Simulation summary

With vdW-DF3-opt2, we obtain for C8H7Cl4N2O2 (P21/m) (P = 3 GPa) a calculated band-gap energy of 0.00 eV.

With DFT (PBEsol), we obtain for CsUAuSe3 (Cmcm) a magnetic moment per atom of 0.33 μB per atom.

Calculations on Mg3P2 (C2/m) (-0.8% biaxial strain in the (001) plane) with mBEEF yield a volume of 19.4 Å³/atom. Experiment gives unstrained Mg3P2 (Pn-3m) a volume of 20.75 Å³/atom (diffraction).

Calculations on Sc2Ni9Ga (P4/mmm) (+1.2% biaxial strain in the (001) plane) with hybrid DFT (HSE06) (remark: doubtful: the cell isn't fully relaxed) yield a volume of 12.4 Å³/atom.

With PBEsol+U+SOC, we obtain for CeSc2In3 (P4/mmm) (on the lattice of CeY2In3) a DOS near EF (about ±0.2 eV) of 1.791 states/eV per atom, a highest spin moment of any atom of 0.754 μB and a largest orbital moment magnitude on any atom of 0.571 μB.

Calculations on RuCo2NiPtAl5 (Amm2) with DFT (PBEsol) yield a ΔHf of -0.70 eV per atom.

With SOGGA, we obtain for tripotassium hexafluoroaluminate (R-3) an electron effective mass of 0.55 mₑ.

Calculations on Ba5Mg (C2/m) with hybrid DFT (HSE06) (remark: without LO-TO splitting) yield a highest Γ-point phonon frequency of 152 cm⁻¹.

Calculations on Cs2Au2HfSe4 (C222) with PET-OMat-S (machine-learned potential) (remark: without LO-TO splitting) yield a highest Γ-point phonon frequency of 227 cm⁻¹.

With SevenNet-0+D3(BJ) (machine-learned potential), we obtain for Si2H2Cl4 (P21/c) (P = 1 GPa) a lowest optical-branch frequency at the BZ center (negative for an imaginary mode) of 43.31 cm⁻¹.

With PET-OMAD-S (machine-learned potential), we obtain for Y2Sc2Ge2N (I4/mmm) a GH of 61.97 GPa, a Hill-averaged Young's modulus of 151.8 GPa, a C11 of 203.1 GPa, a C12 of 49.16 GPa, a C13 of 37.98 GPa and a C33 of 174.4 GPa.

With HSE06+D3, we obtain for ordered W0.5Mo0.5S2 (Pmmn) a mass per unit volume of 6.350 g/cm^3 and an average nearest-neighbor distance of 2.384 Å.

With SevenNet-0 (machine-learned potential), we obtain for gallium orthotantalate (P-421m) a volume of 11.2 Å³/atom.

Calculations on NaNbWO6 (P-421m) ((001) plane strained biaxially by -0.5%) with DFT (PBEsol) yield a calculated band-gap energy of 2.42 eV.

Calculations on CdSnSb2 (Amm2) with DFT (r2SCAN) yield a DOS near EF (about ±0.4 eV) of 0.206 states/eV per atom and an energy relative to the ordered I-42d structure of 50.49 meV atom⁻¹.

With PET-OMat-S (machine-learned potential), we obtain for IrCo (I41/amd) a C44 of 185.1 GPa, a Poisson's ratio (Hill) of 0.181, a longitudinal wave velocity of the polycrystalline aggregate of 4.779 km s⁻¹, a polycrystalline shear wave velocity of 2.983 km s⁻¹ and a Debye temperature from elastic constants of 420.9 K.

With hybrid DFT (HSE06), we obtain for InFeB2O6 (R-3) (↑↑↓ spin order) a magnetic moment per atom of 0.17 μB per atom.

Calculations on CuHg2AlTe4 (Pmn21) (uniaxial strain ε = -3% along [100]) with PBEsol0 yield a calculated band-gap energy of 1.41 eV.

Calculations on Ti4Ru (I4/m) with SevenNet-0 (machine-learned potential) yield a bulk modulus K of 132 GPa.

Calculations on ordered Mg0.5Hg0.5PbAs2 (I-4) with GAM yield a volume of 32.5 Å³/atom.

With DFT (r2SCAN), we obtain for Co2Pd6Ni (Fmmm) a volume of 13.8 Å³/atom.

Calculations on 1T-SiTe2 (P-3m1) (+3% uniaxial strain along [11-20]) with HSE06+D3(BJ) (remark: doubtful: the k-mesh, or the interpolation on it, may be too coarse) yield a DOS near EF (about ±0.2 eV) of 0.324 states/eV per atom and a mean magnitude of the group velocity on the Fermi surface of 5.193 10⁵ m/s.

Calculations on Hg2CdO3 (Cmc21) (with the lattice vectors of Hg2ZnO3) with hybrid DFT (HSE06) yield a calculated band-gap energy of 0.71 eV.

With hybrid DFT (HSE06), we obtain for Sc2Rh4GaAl (P4/mmm) a calculated band-gap energy of 0.00 eV.